How well do first-principles methods describe C5H4O3N2S2 (P-1)?

Volume
- calculated, rVV10: 10.89 Å³/atom
- calculated, HSE06+D3: 11.15 Å³/atom
- calculated, r2SCAN+D3(BJ): 10.78 Å³/atom
- calculated, r2SCAN+rVV10: 10.65 Å³/atom
- calculated, PET-MAD-S 1.6+D3(BJ) (machine-learned potential): 10.87 Å³/atom
- calculated, SevenNet-0+D3(BJ) (machine-learned potential): 10.89 Å³/atom
- calculated, PET-OMAD-S+D3(BJ) (machine-learned potential): 10.35 Å³/atom
- calculated, HSE06+D3(BJ): 10.99 Å³/atom
- calculated, r2SCAN+D3(BJ)-ATM: 10.89 Å³/atom
- lab: 11.38 Å³/atom (293 K, diffraction)